{"formula": "Zr3TiN4", "sg": "Pm-3m", "xc": "r2SCAN", "volume [Å³ per atom]": 11.5}
{"formula": "Ge2N2O", "sg": "Cmc21", "xc": "PBEsol", "volume [Å³ per atom]": 13.8, "expt.": "volume 13.68 Å³/atom (diffraction)"}
{"formula": "Cu2InGaO4", "sg": "P-3m1", "xc": "PBEsol", "volume [Å³ per atom]": 12.4}
{"formula": "Ge3Si7", "sg": "R3m", "xc": "Tersoff (force field)", "volume [Å³ per atom]": 20.8}
{"formula": "SnSiGe2", "sg": "P3m1", "case": "+1.2% uniaxial strain along [11-20]", "xc": "PBE", "volume [Å³ per atom]": 26.1}
{"formula": "Li6O2ClBr", "sg": "P4/mmm", "case": "+2% (001) biaxial strain", "xc": "LDA", "volume [Å³ per atom]": 11.5}
{"formula": "Ba2SnTiO6", "sg": "P4/mmm", "xc": "MACE-MPA-0 (machine-learned potential)", "volume [Å³ per atom]": 13.8}
{"formula": "SnGe2O6", "sg": "C2", "case": "-1.2% (001) biaxial strain", "xc": "rigid-ion Morse (force field)", "volume [Å³ per atom]": 17.7}
{"formula": "Fe3Co2Mn", "sg": "P-3m1", "case": "-1% (10-10) biaxial strain", "xc": "PET-OMat-S (machine-learned potential)", "volume [Å³ per atom]": 11.1}
{"formula": "Si", "sg": "Ia-3", "case": "-1% (001) biaxial strain", "xc": "LDA", "volume [Å³ per atom]": 17.6, "expt.": "unstrained Si (Ia-3): volume 18.26 Å³/atom (diffraction)"}
{"formula": "AuSn2Sb2", "sg": "Aea2", "xc": "PBEsol", "volume [Å³ per atom]": 25.4}
{"formula": "CsRbSn2Br6", "sg": "P4/mmm", "xc": "PBE", "volume [Å³ per atom]": 41.0}
{"formula": "MgZn2O3", "sg": "P63mc", "xc": "rigid-ion Morse (force field)", "volume [Å³ per atom]": 11.8}
{"formula": "TiNb2CN2", "sg": "P3m1", "case": "uniaxial [11-20] strain of +1.2%", "xc": "PBEsol", "volume [Å³ per atom]": 10.3}
{"formula": "HfSn2SiO8", "sg": "Cmm2", "case": "uniaxial [010] strain of -1.5%", "xc": "PBEsol", "volume [Å³ per atom]": 10.9}
{"formula": "TaV2CN2", "sg": "Amm2", "xc": "PBE", "volume [Å³ per atom]": 9.7}